Simulation summary

Compound	Space group	Case	expt.	Method	Remark	Result
Cu1 In1 Se2	R-3m, No. 166	biaxially strained by +1.5% in the (0001) plane	unstrained Cu1 In1 Se2 (chalcopyrite, I-42d): band gap 1.02 eV (approximate)	HSE06	-	calculated band gap 0.0 eV
Sb2 Se1 Sr4	I4/mmm, No. 139	-	-	LDA	-	hole mass (harmonic mean over directions) 0.226 m_e
Hg1 Ni2 Ta1	P4/mmm, No. 123	-	-	optB86b-vdW	-	density of states within about 0.2 eV of the Fermi level 0.468 states/eV per atom; mean Fermi velocity 4.000 10⁵ m/s
SnTe2	P63mc	-	-	SCAN+rVV10	doubtful: it relaxed to a cell whose proportions differ from the given one's by over 8%	volume 31 Å³/atom
P2 Pb3 Se6	P-3, No. 147	[1-100] axis strained uniaxially by -2%	-	SevenNet-l3i5 (machine-learned potential)	-	energy relative to the unstrained cell 0.785 meV/atom; uniaxial stress, positive in tension -0.420 GPa
C16H22Se8	P-1	-	-	rVV10	-	shear modulus (Hill average) 2.85 GPa; Young's modulus (Hill average) 7.85 GPa; Poisson's ratio (Hill average) 0.375
Ac2 I2 Si1	P-3m1, No. 164	biaxially strained by +2% in the (0001) plane	-	r²SCANh	-	calculated smallest direct gap 1.071 eV
Ir1 Mo1 O9 Ti1	P4mm, No. 99	-	-	HSE06	doubtful: the cell isn't fully relaxed	calculated band gap 0.0 eV
Ca1 Mg2 Ni1 Se4	Fmmm, No. 69	-	-	r²SCAN	-	largest spin moment on one atom 1.317 μB
Ag2 Cu1 F4	Cmce, No. 64	biaxially strained by +1% in the (001) plane	-	SevenNet-0 (machine-learned potential)	doubtful: it relaxed to a cell whose proportions differ from the given one's by over 8%	energy relative to the unstrained cell 0.348 meV/atom; mean in-plane stress, positive in tension 0.366 GPa
Y4RuNi3	I4/mmm	+1.5% biaxial strain in the (001) plane, other dimensions held	-	r²SCAN	-	density of states within about 0.4 eV of the Fermi level 0.616 states/eV per atom; energy relative to the unstrained cell 5.783 meV/atom; mean in-plane stress, positive in tension 3.162 GPa
L12 TaIr$_{3}$	Pm-3m, No. 221	-	-	optB88-vdW	-	energy of formation -0.7 eV/atom
C2H2N2S2	Pbca	at 4.5 GPa	C2H2N2S2 (Pbca) at ambient pressure: volume 14.53 Å³/atom (296 K, diffraction)	rVV10	-	volume 12 Å³/atom
C$_{14}$H$_{8}$Se$_{2}$	P2$_{1}$/c, No. 14	biaxially strained by +1% in the (100) plane	-	TASK	doubtful	hole mass (harmonic mean over directions) 3.241 m_e
Ti6RuRh	I4/mmm	-	-	MS-PBEl	-	energy of formation -0.4 eV/atom
Fe3Si	Fm-3m	-2.4% uniaxial strain along [001]	unstrained Fe3Si (Fm-3m): saturation moment per atom 1.2 μB (saturation magnetization)	HSE06	-	net moment 2.0 μB/atom
Ta6FeP2	P-62m	-	-	HSE06	-	lowest optical phonon at the zone centre (negative if imaginary) 56.51 cm⁻¹
Zr2Si	P-62m	-	-	LDA (VWN)	-	density of states within about 0.2 eV of the Fermi level 0.806 states/eV per atom
Ni2 P2 Sr1	I4/mmm, No. 139	-	-	WC	-	density of states within about 0.2 eV of the Fermi level 0.631 states/eV per atom
C2H3AuClN	P21/m	-	-	r²SCAN+D3(BJ)	-	shortest distance from Cl to its first shell of neighbours 2.282 Å; longest distance from Cl to its first shell of neighbours 2.282 Å
Bi2 O6 W1	Aea2, No. 41	biaxially strained by -3% in the (001) plane	-	HSE06	-	calculated band gap 3.3 eV
Ba2 O6 Sc1 Ta1	P4/mmm, No. 123	[001] axis strained uniaxially by -0.5%	-	PBEsol	doubtful	mean electronic relative permittivity 5.175; long-wavelength refractive index (mean over directions) 2.275
Ti5Ni6Al	Immm	on the lattice of Ti5Ru6Al	-	MACE-MPA-0 (machine-learned potential)	-	bulk modulus 104 GPa
C1 Te2	P4$_{2}$/mnm, No. 136	2 GPa	-	r²SCAN+rVV10	-	volume 31 Å³/atom